Relaxed structures from a DFT study of Ba on Al's site in MgAl2O4 (Fd-3m)

They can include metastable forms and reference structures, such as a clean host or a free molecule. Learned potentials proposed many of the starting structures, and made any amorphous part.

A periodic cell (Al23BaMg12O48, charge +1, net moment 2 μB), relaxed in HSE06 with forces of up to 0.20 eV/Å left:
84
Lattice="-8.0847 -4.0424 4.0424 -4.0424 4.0424 8.0847 -4.0424 8.0847 -4.0424" pbc="T T T"
O -5.897 6.171 -1.942
Al -3.961 6.24 -1.923
O -3.818 4.295 -1.777
O -9.891 4.024 -0.146
Al -8.012 4.041 -0.073
O -5.997 7.951 -0.099
Al -2.033 2.024 -0.003
O -7.945 5.914 0.039
Al -6.062 6.063 -0.002
O -4.18 6.211 -0.042
O -3.928 1.905 0.115
O -6.126 4.174 0.095
Mg -11.195 4.957 0.928
Mg -7.063 1.02 1.011
Mg -7.046 9.142 0.957
O -7.938 4.058 1.803
O -8.303 7.832 1.787
O -3.93 0.099 1.91
O -2.146 1.914 1.912
Al -8.163 5.887 1.919
O -6.226 5.954 1.939
Al -2.033 0.012 2.024
O -10.125 1.993 1.999
Al -4.04 2.02 2.02
Al -6.048 4.029 2.015
O -10.083 6.09 2.041
Al -9.977 0.1 2.145
O -5.933 2.126 2.126
O -4.15 3.941 2.129
O -8.142 -0.099 2.167
O -12.269 4.024 2.232
Mg -5.052 -1.022 3.021
Mg -4.995 7.022 3.001
Mg -9.011 3.131 3.112
O -8.348 5.716 3.776
O -10.339 7.832 3.821
O -8.225 -1.927 3.899
O -4.152 2.135 3.924
O -5.938 3.914 3.934
O -9.957 -0.098 3.981
Al -8.08 -0.002 4.043
Al -6.048 2.016 4.042
Al -4.033 4.041 4.034
Al -10.204 5.886 3.96
Ba -8.079 8.066 4.047
O -6.205 0.096 4.105
Al -12.197 4.041 4.112
O -7.941 1.925 4.182
O -10.32 4.057 4.185
O -12.085 5.914 4.179
O -7.819 10.433 4.304
Mg -11.113 1.02 5.061
Mg -7.066 4.99 5.057
Mg -11.167 9.143 5.078
Al -6.178 -0.097 5.945
O -8.018 0.096 5.919
O -3.935 4.168 5.94
O -10.184 5.954 5.898
O -6.133 1.84 5.99
O -12.028 4.174 5.997
Al -8.081 2.016 6.076
Al -10.109 4.029 6.075
Al -12.126 6.063 6.062
O -5.992 6.247 6.132
O -12.222 7.951 6.127
O -9.997 2.126 6.19
O -8.19 3.913 6.185
O -14.065 6.171 6.226
Mg -9.103 -1.022 7.071
Mg -5.053 3.085 7.07
Mg -9.123 7.021 7.13
O -12.165 6.211 7.944
O -8.199 2.135 7.972
O -9.994 3.941 7.973
Al -10.104 2.02 8.084
Al -8.089 4.041 8.09
O -10.214 0.099 8.193
O -12.009 1.905 8.196
O -6.183 4.168 8.189
Al -14.047 6.239 8.162
O -13.903 4.294 8.305
O -10.211 1.914 9.977
Al -10.099 0.011 10.091
Al -12.126 2.023 10.091

A periodic cell (Al23BaMg12O48, charge +3), relaxed in HSE06 with forces of up to 0.38 eV/Å left:
84
Lattice="-8.0847 -4.0424 4.0424 -4.0424 4.0424 8.0847 -4.0424 8.0847 -4.0424" pbc="T T T"
Al -6.057 8.079 -2.024
O -5.859 6.138 -1.949
Al -3.922 6.295 -1.919
O -3.777 4.307 -1.618
O -9.937 4.031 -0.132
O -4.139 6.216 -0.052
O -5.97 7.923 -0.111
Al -8.06 4.04 -0.031
Al -6.043 6.024 -0.007
O -3.889 1.878 0.15
Al -2.012 1.993 0.05
O -6.177 4.13 0.091
O -7.931 5.973 0.133
Mg -11.128 5.073 0.949
Mg -6.932 9.207 0.928
Mg -7.096 1.015 1.004
O -10.108 1.825 1.832
O -7.957 4.045 1.849
O -3.907 0.052 1.909
O -2.129 1.876 1.946
O -6.149 5.834 1.905
Al -6.036 3.965 2.018
Al -8.021 5.875 2.011
O -9.916 6.256 2.021
O -8.196 -0.09 2.143
Al -4.024 1.975 2.052
O -5.93 2.083 2.126
O -4.145 3.891 2.143
O -12.206 4.042 2.202
Al -10 0.05 2.308
O -7.473 8.039 2.463
Mg -4.966 6.961 2.881
Mg -5.046 -1.018 3.048
Mg -9.038 3.008 3.044
O -6.458 8.165 3.435
O -8.334 5.835 3.813
O -10.458 7.83 3.778
O -8.217 -1.905 3.896
O -4.15 2.103 3.95
O -5.941 3.888 3.942
Al -10.215 5.84 3.914
Al -8.075 -0.003 4.043
Al -6.036 2.006 4.05
Al -4.043 4.043 4.042
O -9.948 -0.117 4.066
Al -12.19 4.044 4.103
O -10.288 4.047 4.117
O -12.072 5.916 4.135
O -6.177 0.089 4.16
O -7.939 1.901 4.173
O -7.864 10.318 4.294
Ba -8.586 8.043 4.602
Mg -7.046 5.007 5.045
Mg -11.132 1.001 5.105
Mg -11.288 9.25 5.126
O -8.095 0.116 5.915
O -3.949 4.197 5.939
O -10.177 5.988 5.858
Al -6.335 -0.042 5.97
O -6.124 1.799 6.008
O -12.013 4.206 5.965
Al -12.123 6.105 6.038
Al -8.131 2.049 6.055
Al -10.102 4.048 6.053
O -14.031 6.3 6.137
O -6.017 6.299 6.118
O -10.03 2.166 6.171
O -8.187 3.933 6.16
O -12.216 8.001 6.172
Mg -9.149 -0.999 7.089
Mg -5.039 3.065 7.055
Mg -9.193 6.897 7.273
O -8.233 2.162 7.934
O -9.993 3.993 7.949
O -12.259 6.153 7.925
Al -14.148 6.236 8.012
Al -10.135 2.067 8.066
Al -8.079 4.041 8.081
O -10.231 0.154 8.184
O -12.036 1.941 8.192
O -6.159 4.151 8.186
O -10.216 1.959 9.972
Al -10.102 0.079 10.075
Al -12.135 2.036 10.077

A periodic cell (Al23BaMg12O48, charge +2, net moment 1 μB), relaxed in HSE06:
84
Lattice="-8.0847 -4.0424 4.0424 -4.0424 4.0424 8.0847 -4.0424 8.0847 -4.0424" pbc="T T T"
O -5.892 6.147 -1.928
Al -3.974 6.19 -1.868
O -3.832 4.264 -1.783
O -9.94 3.978 -0.114
Al -8.03 4.036 -0.052
O -5.985 7.942 -0.108
Al -2.035 2.018 0.014
O -7.966 5.91 0.035
Al -6.068 6.057 0.007
O -4.171 6.205 -0.02
O -3.931 1.898 0.124
O -6.151 4.173 0.121
Mg -7.033 9.147 0.939
Mg -7.054 1.002 1.026
Mg -11.181 5.003 0.957
O -8.306 7.851 1.789
O -3.932 0.091 1.915
O -2.147 1.901 1.921
O -7.969 4.094 1.857
Al -8.163 5.922 1.885
O -6.245 5.967 1.941
Al -2.036 -0.001 2.021
O -10.159 1.964 1.979
Al -4.047 2.015 2.027
Al -6.058 4.03 2.034
O -5.947 2.129 2.134
O -4.163 3.939 2.141
O -10.063 6.109 2.075
O -8.154 -0.104 2.17
Al -9.989 0.065 2.15
O -12.252 3.977 2.198
Mg -5.067 -1.015 3.014
Mg -4.982 7.012 2.994
Mg -9.041 3.069 3.098
O -8.322 5.824 3.817
O -10.348 7.851 3.832
O -8.226 -1.925 3.912
O -4.164 2.132 3.931
O -5.953 3.916 3.944
O -9.968 -0.104 3.985
Al -8.091 -0.006 4.048
Al -6.06 2.013 4.04
Al -4.04 4.036 4.041
Al -10.254 5.923 3.976
Ba -8.092 8.082 4.046
O -6.212 0.091 4.111
Al -12.19 4.036 4.108
O -7.954 1.913 4.185
O -10.281 4.094 4.169
O -12.104 5.91 4.172
O -7.858 10.34 4.28
Mg -11.113 1.002 5.084
Mg -7.037 4.983 5.101
Mg -11.198 9.146 5.104
Al -6.194 -0.08 5.945
O -8.028 0.092 5.926
O -10.197 5.967 5.894
O -6.151 1.836 5.987
O -12.018 4.173 5.987
O -3.942 4.157 5.954
Al -8.098 2.013 6.079
Al -10.105 4.03 6.08
Al -12.132 6.057 6.07
O -10.004 2.129 6.191
O -8.194 3.916 6.185
O -14.067 6.147 6.246
O -5.986 6.234 6.153
O -12.247 7.942 6.153
Mg -5.104 3.093 7.034
Mg -9.125 -1.015 7.072
Mg -9.144 7.013 7.155
O -8.208 2.132 7.974
O -9.998 3.939 7.975
O -12.159 6.205 7.968
Al -10.111 2.015 8.091
Al -8.097 4.036 8.098
O -10.224 0.091 8.207
O -12.014 1.898 8.207
O -6.184 4.157 8.196
Al -14.006 6.191 8.164
O -13.919 4.264 8.306
O -10.218 1.901 9.991
Al -10.117 -0.001 10.102
Al -12.124 2.018 10.103

A periodic cell (Al23BaMg12O48, charge -3), relaxed in HSE06 with forces of up to 0.12 eV/Å left:
84
Lattice="-8.0847 -4.0424 4.0424 -4.0424 4.0424 8.0847 -4.0424 8.0847 -4.0424" pbc="T T T"
Al -6.084 8.078 -1.98
O -5.91 6.189 -1.906
Al -3.902 6.224 -1.851
O -3.707 4.41 -1.649
O -9.809 4.029 -0.19
Al -7.94 4.041 -0.144
O -6.066 7.966 -0.062
Al -1.991 1.999 0.008
O -7.911 5.864 -0.038
Al -6.061 6.062 -0.001
O -4.212 6.26 0.036
O -3.916 1.899 0.12
O -6.056 4.158 0.06
Mg -11.235 4.754 0.888
Mg -7.125 1.012 1.009
Mg -7.161 9.095 1.078
O -8.415 7.714 1.647
O -7.893 4.053 1.726
Al -8.22 5.9 1.849
O -3.948 0.103 1.915
O -2.143 1.909 1.929
O -6.213 5.935 1.903
O -10.176 5.988 1.948
Al -4.04 2.02 2.02
Al -6.038 4.046 1.977
Al -9.98 0.135 2.144
O -10.031 2.094 2.092
O -5.937 2.13 2.111
O -4.132 3.936 2.125
O -8.109 -0.138 2.215
O -12.313 4.029 2.314
Mg -5.05 -1.015 3.083
Mg -5.12 7.072 3.12
Mg -8.971 3.329 3.152
O -8.468 5.571 3.655
O -10.476 7.714 3.708
O -8.182 -1.98 3.942
O -4.164 2.14 3.92
O -5.953 3.945 3.913
Al -10.275 5.9 3.904
O -9.908 -0.138 4.015
Al -8.082 -0.002 4.042
Al -6.089 2.04 4.031
Al -4.044 4.041 4.045
Ba -8.079 8.083 4.044
O -6.256 0.135 4.067
O -7.983 1.978 4.141
Al -12.268 4.041 4.184
O -10.398 4.053 4.23
O -12.162 5.864 4.213
O -7.696 10.594 4.427
Mg -11.115 1.012 4.998
Mg -7.108 5.142 5.016
Mg -11.045 9.095 4.962
Al -6.185 -0.138 5.938
O -8.056 0.135 5.868
O -6.213 1.904 5.91
O -10.22 5.935 5.911
Al -8.092 2.04 6.035
O -3.912 4.136 5.954
Al -14.103 8.078 6.04
Al -10.146 4.046 6.085
O -12.064 4.158 6.067
Al -12.125 6.062 6.063
O -12.186 7.966 6.057
O -10.012 2.13 6.186
O -8.21 3.945 6.171
O -14.03 6.189 6.214
O -5.908 6.177 6.215
Mg -9.003 7.072 7.004
Mg -9.04 -1.015 7.074
Mg -5.014 2.939 7.11
O -12.088 6.26 7.912
O -8.204 2.14 7.959
O -9.999 3.936 7.991
Al -10.104 2.02 8.084
Al -8.079 4.041 8.08
O -10.209 0.103 8.176
O -12.004 1.899 8.208
O -6.17 4.136 8.212
Al -13.974 6.224 8.222
O -13.773 4.41 8.417
O -10.195 1.908 9.981
Al -12.115 1.999 10.132

A periodic cell (Al23BaMg12O48, charge -2, net moment 1 μB), relaxed in HSE06 with forces of up to 0.18 eV/Å left:
84
Lattice="-8.0847 -4.0424 4.0424 -4.0424 4.0424 8.0847 -4.0424 8.0847 -4.0424" pbc="T T T"
Al -6.08 8.072 -1.997
O -5.908 6.162 -1.93
Al -3.917 6.201 -1.868
O -3.736 4.368 -1.662
O -9.839 4.01 -0.179
Al -7.969 4.039 -0.12
O -6.046 7.952 -0.086
Al -2.002 2.006 0.005
O -7.922 5.871 -0.026
Al -6.063 6.059 -0.004
O -4.207 6.249 0.021
O -3.919 1.895 0.12
O -6.081 4.166 0.078
Mg -11.223 4.8 0.899
Mg -7.118 1.01 1.011
Mg -7.133 9.091 1.017
O -7.909 4.066 1.75
O -8.387 7.755 1.666
O -3.944 0.098 1.914
O -2.142 1.904 1.925
Al -8.207 5.919 1.862
O -6.219 5.956 1.922
Al -4.041 2.018 2.019
Al -6.046 4.048 1.99
O -10.153 6.014 1.966
Al -9.988 0.12 2.136
O -10.057 2.067 2.07
O -5.939 2.131 2.113
O -4.138 3.938 2.122
O -8.118 -0.135 2.208
O -12.301 4.01 2.285
Mg -5.057 -1.017 3.07
Mg -8.985 3.281 3.139
Mg -5.071 7.07 3.095
O -8.438 5.618 3.689
O -10.469 7.747 3.732
O -8.195 -1.98 3.927
O -4.162 2.141 3.918
O -5.947 3.938 3.918
Al -10.265 5.916 3.913
O -9.914 -0.135 4.006
Al -8.083 -0.003 4.039
Al -6.078 2.031 4.033
Al -4.039 4.04 4.036
Ba -8.085 8.079 4.05
O -6.25 0.129 4.074
O -7.968 1.975 4.153
Al -12.244 4.037 4.158
O -10.375 4.065 4.216
O -12.153 5.867 4.204
O -7.736 10.536 4.385
Mg -11.112 1.01 5.006
Mg -7.098 5.088 5.022
Mg -11.103 9.091 4.987
Al -6.179 -0.126 5.944
O -8.049 0.131 5.87
O -6.184 1.889 5.937
O -3.92 4.138 5.946
O -10.199 5.958 5.904
Al -8.089 2.032 6.043
O -12.046 4.166 6.046
Al -14.121 8.071 6.043
Al -10.133 4.048 6.078
Al -12.127 6.059 6.061
O -12.21 7.952 6.077
O -10.009 2.132 6.184
O -8.204 3.939 6.175
O -14.057 6.162 6.216
O -5.935 6.187 6.19
Mg -9.048 -1.015 7.068
Mg -5.028 2.997 7.099
Mg -9.033 7.068 7.062
O -12.104 6.25 7.917
O -8.205 2.141 7.96
O -10 3.939 7.985
Al -10.105 2.018 8.081
Al -8.086 4.039 8.084
O -10.209 0.097 8.178
O -12.004 1.895 8.204
O -6.178 4.14 8.205
Al -13.993 6.201 8.207
O -13.791 4.372 8.39
O -10.2 1.903 9.98
Al -12.12 2.005 10.121

A periodic cell (Al23BaMg12O48, net moment 1 μB), relaxed in DD-RSH-CAM with forces of up to 0.10 eV/Å left:
84
Lattice="-8.0847 -4.0424 4.0424 -4.0424 4.0424 8.0847 -4.0424 8.0847 -4.0424" pbc="T T T"
O -5.886 6.162 -1.965
Al -3.948 6.299 -1.933
O -3.797 4.287 -1.642
O -9.891 3.985 -0.154
Al -8.022 4.049 -0.073
O -4.174 6.212 -0.066
O -6.005 7.932 -0.111
Al -2.026 2.031 -0.015
O -7.932 5.901 0.023
Al -6.062 6.058 -0.01
O -3.917 1.894 0.121
O -6.123 4.188 0.1
Mg -11.189 4.938 0.909
Mg -7.081 1.021 1.003
Mg -7.097 9.077 0.994
O -7.921 4.09 1.792
O -8.329 7.82 1.85
O -3.927 0.105 1.906
O -2.144 1.921 1.903
Al -8.167 5.941 1.912
O -6.2 5.958 1.93
Al -2.04 0.015 2.022
O -10.133 2.006 2.017
Al -4.031 2.024 2.028
Al -6.045 4.049 2.013
O -10.095 6.061 2.011
Al -9.876 0.115 2.092
O -5.923 2.137 2.117
O -4.138 3.939 2.129
O -8.085 -0.117 2.203
O -12.287 4.038 2.229
Mg -5.053 -1.012 3.044
Mg -9.014 3.185 3.103
Mg -5.014 7.074 3.062
O -8.375 5.675 3.757
O -10.455 7.787 3.76
O -8.233 -1.941 3.894
O -9.95 -0.093 3.938
O -4.147 2.135 3.922
O -5.918 3.915 3.922
Al -10.255 5.921 3.921
Al -8.064 0.008 4.047
Al -6.047 2.017 4.043
Al -4.02 4.039 4.033
O -6.214 0.117 4.116
Al -12.21 4.042 4.123
O -7.937 1.96 4.163
O -10.344 4.076 4.184
O -12.128 5.871 4.194
Ba -8.135 8.017 4.187
O -7.81 10.426 4.318
Mg -7.072 4.977 5.035
Mg -11.176 9.091 5.017
Mg -11.095 1.028 5.06
O -8.04 0.124 5.867
O -3.921 4.162 5.937
O -10.2 5.954 5.889
Al -6.166 -0.102 5.977
O -6.159 1.875 5.977
O -12.024 4.163 6.001
Al -14.131 8.077 6.048
Al -8.081 2.024 6.056
Al -10.119 4.036 6.061
Al -12.137 6.059 6.056
O -5.97 6.243 6.12
O -12.233 7.95 6.124
O -9.994 2.143 6.19
O -8.2 3.924 6.185
O -14.056 6.16 6.215
Mg -9.06 -1.011 7.074
Mg -5.041 3.075 7.078
Mg -9.195 6.952 7.2
O -12.133 6.246 7.928
O -8.209 2.148 7.96
O -9.99 3.949 7.968
Al -10.1 2.024 8.083
Al -8.087 4.034 8.086
Al -14.03 6.175 8.149
O -10.206 0.107 8.191
O -11.993 1.902 8.204
O -6.186 4.173 8.188
O -13.841 4.325 8.357
O -10.202 1.902 9.98
Al -12.104 2.009 10.098

A periodic cell (Al23BaMg12O48, charge -1), relaxed in DD-RSH-CAM with forces of up to 0.12 eV/Å left:
84
Lattice="-8.0847 -4.0424 4.0424 -4.0424 4.0424 8.0847 -4.0424 8.0847 -4.0424" pbc="T T T"
Al -6.072 8.076 -2.01
O -5.91 6.156 -1.941
Al -3.943 6.185 -1.891
O -3.747 4.342 -1.671
O -9.876 3.991 -0.163
Al -8.001 4.043 -0.086
O -6.015 7.947 -0.11
Al -2.018 2.021 0
O -7.928 5.878 0.003
Al -6.063 6.065 -0.002
O -4.201 6.255 -0.003
O -3.92 1.895 0.124
O -6.11 4.185 0.105
Mg -11.199 4.877 0.924
Mg -7.112 1.013 1.01
Mg -7.11 9.085 0.969
O -8.368 7.791 1.697
O -7.92 4.09 1.781
O -3.935 0.102 1.911
O -2.145 1.903 1.915
Al -8.181 5.938 1.886
O -6.216 5.973 1.942
O -10.094 2.049 2.03
Al -4.041 2.019 2.019
Al -6.052 4.049 2.004
O -10.111 6.04 2.013
Al -9.986 0.124 2.137
O -5.936 2.135 2.12
O -4.146 3.937 2.124
O -8.129 -0.127 2.214
O -12.287 3.991 2.248
Mg -5.055 -1.014 3.062
Mg -9.004 3.221 3.12
Mg -5.003 7.084 3.065
O -8.376 5.666 3.747
O -10.43 7.791 3.754
O -8.219 -1.977 3.904
O -4.16 2.143 3.913
O -5.929 3.919 3.919
Al -10.238 5.937 3.942
O -9.909 -0.127 3.995
Al -8.078 -0.003 4.045
Al -6.063 2.018 4.038
Al -4.029 4.04 4.028
O -6.247 0.123 4.094
Al -12.211 4.043 4.123
Ba -8.069 8.044 4.062
O -7.946 1.973 4.177
O -10.342 4.09 4.203
O -12.121 5.877 4.196
O -7.795 10.454 4.329
Mg -11.114 1.012 5.01
Mg -7.081 4.984 5.042
Mg -11.156 9.085 5.014
O -8.029 0.124 5.875
O -3.923 4.159 5.931
O -10.182 5.973 5.907
Al -6.166 -0.113 5.958
O -6.149 1.877 5.975
O -12.018 4.185 6.015
Al -8.086 2.018 6.06
Al -10.119 4.049 6.072
Al -12.125 6.066 6.061
O -5.977 6.211 6.146
O -12.234 7.947 6.109
Al -14.134 8.076 6.051
O -10.003 2.136 6.187
O -8.204 3.92 6.194
O -14.065 6.156 6.213
Mg -9.06 -1.014 7.068
Mg -5.035 3.079 7.088
Mg -9.059 7.084 7.122
O -12.127 6.254 7.923
O -8.211 2.143 7.963
O -9.999 3.937 7.977
Al -10.105 2.019 8.082
Al -8.095 4.04 8.094
O -10.212 0.102 8.189
O -11.999 1.895 8.203
O -6.192 4.159 8.2
Al -14.016 6.184 8.18
O -13.799 4.341 8.376
O -10.208 1.903 9.978
Al -12.124 2.02 10.105

A periodic cell (Al23BaMg12O48, charge -2, net moment 1 μB), relaxed in DD-RSH-CAM with forces of up to 0.23 eV/Å left:
84
Lattice="-8.0847 -4.0424 4.0424 -4.0424 4.0424 8.0847 -4.0424 8.0847 -4.0424" pbc="T T T"
Al -6.079 8.071 -1.998
O -5.913 6.167 -1.926
Al -3.918 6.201 -1.872
O -3.728 4.375 -1.662
O -9.843 4.001 -0.181
Al -7.977 4.038 -0.111
O -6.036 7.947 -0.093
Al -2.002 2.006 0.005
O -7.921 5.866 -0.017
Al -6.063 6.058 -0.005
O -4.207 6.254 0.01
O -3.916 1.892 0.125
O -6.091 4.17 0.084
Mg -11.219 4.808 0.903
Mg -7.118 1.012 1.01
Mg -7.134 9.082 1
O -8.395 7.749 1.665
O -7.906 4.074 1.753
O -3.941 0.102 1.912
O -2.146 1.9 1.921
Al -8.206 5.918 1.865
O -6.214 5.951 1.916
Al -4.041 2.018 2.019
Al -6.047 4.049 1.991
O -10.151 6.014 1.969
Al -9.986 0.125 2.138
O -10.06 2.069 2.067
O -5.936 2.135 2.116
O -4.141 3.934 2.124
O -8.124 -0.135 2.214
O -12.304 4.001 2.281
Mg -5.056 -1.019 3.07
Mg -8.989 3.273 3.135
Mg -5.055 7.078 3.097
O -8.443 5.621 3.684
O -10.468 7.74 3.725
O -8.201 -1.981 3.922
O -4.165 2.144 3.914
O -5.941 3.932 3.913
Al -10.261 5.916 3.915
O -9.908 -0.135 4
Al -8.083 -0.002 4.04
Al -6.078 2.031 4.034
Al -4.038 4.04 4.035
Ba -8.083 8.078 4.049
O -6.256 0.13 4.08
Al -12.235 4.037 4.149
O -7.962 1.977 4.16
O -10.372 4.073 4.218
O -12.143 5.863 4.205
O -7.734 10.532 4.387
Mg -11.112 1.013 5.006
Mg -7.1 5.075 5.019
Mg -11.12 9.081 4.986
Al -6.181 -0.132 5.941
O -8.043 0.132 5.865
O -6.189 1.889 5.932
O -3.915 4.144 5.939
O -10.204 5.953 5.909
Al -8.089 2.032 6.044
O -12.039 4.17 6.036
Al -14.123 8.07 6.044
Al -10.132 4.049 6.078
Al -12.128 6.058 6.061
O -12.218 7.947 6.087
O -10.006 2.136 6.187
O -8.209 3.933 6.181
O -14.053 6.166 6.211
O -5.927 6.186 6.198
Mg -9.049 -1.017 7.068
Mg -5.027 3.014 7.101
Mg -9.031 7.077 7.077
O -12.114 6.255 7.916
O -8.209 2.144 7.958
O -9.998 3.934 7.982
Al -10.105 2.018 8.082
Al -8.087 4.04 8.085
O -10.211 0.101 8.181
O -11.999 1.892 8.207
O -6.184 4.146 8.21
Al -13.997 6.201 8.206
O -13.791 4.38 8.397
O -10.203 1.899 9.976
Al -12.119 2.005 10.121

A periodic cell (Al23BaMg12O48, charge -3), relaxed in DD-RSH-CAM with forces of up to 0.31 eV/Å left:
84
Lattice="-8.0847 -4.0424 4.0424 -4.0424 4.0424 8.0847 -4.0424 8.0847 -4.0424" pbc="T T T"
Al -6.082 8.077 -1.979
O -5.914 6.194 -1.901
Al -3.903 6.225 -1.853
O -3.698 4.418 -1.646
O -9.813 4.02 -0.192
Al -7.95 4.041 -0.134
O -6.054 7.961 -0.068
Al -1.991 2.001 0.008
O -7.909 5.859 -0.03
Al -6.061 6.062 -0.001
O -4.213 6.265 0.028
O -3.912 1.895 0.125
O -6.068 4.163 0.065
Mg -11.232 4.762 0.892
Mg -7.125 1.014 1.008
Mg -7.162 9.086 1.062
O -8.424 7.706 1.646
O -7.891 4.061 1.729
O -3.943 0.107 1.914
O -2.147 1.904 1.925
Al -8.219 5.899 1.85
O -6.208 5.93 1.899
Al -4.04 2.02 2.02
Al -6.04 4.046 1.977
O -10.173 5.986 1.951
Al -9.976 0.142 2.147
O -10.034 2.097 2.089
O -5.933 2.135 2.115
O -4.137 3.932 2.126
O -8.113 -0.137 2.221
O -12.315 4.021 2.31
Mg -5.049 -1.018 3.083
Mg -8.975 3.321 3.149
Mg -5.103 7.08 3.121
O -8.474 5.568 3.649
O -10.478 7.706 3.7
O -8.187 -1.981 3.936
O -4.168 2.144 3.915
O -5.945 3.937 3.906
Al -10.273 5.899 3.905
O -9.903 -0.137 4.011
Al -8.082 -0.002 4.042
Al -6.089 2.038 4.032
Al -4.042 4.041 4.043
Ba -8.075 8.086 4.048
O -6.262 0.134 4.071
O -7.977 1.978 4.146
Al -12.258 4.041 4.174
O -10.394 4.061 4.232
O -12.154 5.859 4.215
O -7.691 10.598 4.433
Mg -11.116 1.014 4.999
Mg -7.11 5.126 5.014
Mg -11.062 9.086 4.961
Al -6.189 -0.144 5.935
O -8.052 0.134 5.862
O -6.219 1.904 5.905
O -3.905 4.144 5.946
O -10.225 5.93 5.915
Al -8.092 2.038 6.034
Al -14.103 8.077 6.042
Al -10.147 4.046 6.083
O -12.059 4.163 6.055
Al -12.125 6.062 6.063
O -12.191 7.961 6.069
O -10.009 2.135 6.19
O -8.217 3.937 6.179
O -14.025 6.194 6.209
O -5.903 6.177 6.22
Mg -9.003 7.08 7.02
Mg -9.041 -1.018 7.075
Mg -5.013 2.956 7.111
O -12.096 6.265 7.91
O -8.209 2.144 7.955
O -9.998 3.932 7.987
Al -10.104 2.02 8.084
Al -8.081 4.041 8.082
O -10.21 0.107 8.18
O -11.999 1.895 8.212
O -6.178 4.144 8.218
Al -13.977 6.224 8.221
O -13.77 4.418 8.425
O -10.199 1.904 9.977
Al -12.116 2.001 10.133

A periodic cell (Al23BaMg12O48, net moment 1 μB), relaxed in DD-RSH-CAM with forces of up to 0.13 eV/Å left:
84
Lattice="-8.0847 -4.0424 4.0424 -4.0424 4.0424 8.0847 -4.0424 8.0847 -4.0424" pbc="T T T"
Al -6.08 8.078 -2.006
O -5.912 6.16 -1.933
Al -3.979 6.175 -1.905
O -3.774 4.326 -1.718
O -9.896 4.041 -0.16
Al -8.002 4.04 -0.089
O -6.004 7.951 -0.109
Al -2.032 2.011 0.018
O -7.934 5.87 -0.004
Al -6.072 6.061 -0.014
O -4.198 6.245 -0.006
O -3.925 1.899 0.132
O -6.125 4.165 0.101
Mg -11.219 4.939 0.935
Mg -7.109 9.095 0.948
Mg -7.069 1.028 1.028
O -8.367 7.788 1.667
O -7.944 4.077 1.779
O -3.937 0.107 1.917
O -2.148 1.903 1.921
Al -8.206 5.922 1.87
O -6.237 5.954 1.923
O -10.109 2.005 1.99
Al -4.045 2.023 2.025
Al -6.066 4.036 2.005
O -10.115 6.062 2.028
O -5.939 2.144 2.131
O -4.16 3.95 2.135
O -8.188 -0.094 2.175
Al -10.036 0.113 2.25
O -12.282 3.985 2.233
Mg -4.93 6.953 2.929
Mg -5.055 -1.01 3.063
Mg -9.024 3.185 3.11
O -8.369 5.672 3.75
O -10.273 7.819 3.793
O -8.236 -1.942 3.895
O -4.166 2.151 3.915
O -5.942 3.924 3.924
O -9.925 -0.116 4.041
Al -6.07 2.023 4.045
Al -4.041 4.037 4.038
Al -10.214 5.943 3.956
Ba -7.929 8.01 3.982
Al -8.081 0.007 4.06
O -6.261 0.125 4.083
Al -12.2 4.05 4.102
O -7.964 1.959 4.185
O -10.336 4.089 4.199
O -12.103 5.901 4.188
O -7.813 10.424 4.316
Mg -11.121 1.019 5.045
Mg -11.13 9.075 5.023
Mg -7.09 4.976 5.054
O -8.011 0.117 5.91
O -3.939 4.172 5.939
O -10.195 5.958 5.923
Al -6.15 -0.101 5.96
O -6.152 1.877 5.967
O -12.027 4.189 6.001
Al -8.086 2.017 6.075
Al -10.114 4.05 6.075
Al -12.135 6.06 6.058
O -12.237 7.934 6.119
O -10.013 2.138 6.203
O -8.206 3.915 6.206
O -14.088 6.16 6.238
O -6.002 6.242 6.152
Mg -9.085 -1.012 7.072
Mg -5.05 3.074 7.083
Mg -9.066 7.072 7.11
O -12.194 6.213 7.946
O -8.205 2.134 7.976
O -10.001 3.937 7.984
Al -10.099 2.022 8.095
Al -8.097 4.037 8.104
O -10.222 0.103 8.2
O -12.006 1.897 8.21
O -6.192 4.162 8.203
Al -14.061 6.301 8.176
O -13.756 4.29 8.332
O -10.222 1.92 9.981
Al -10.104 0.014 10.085
Al -12.139 2.03 10.102
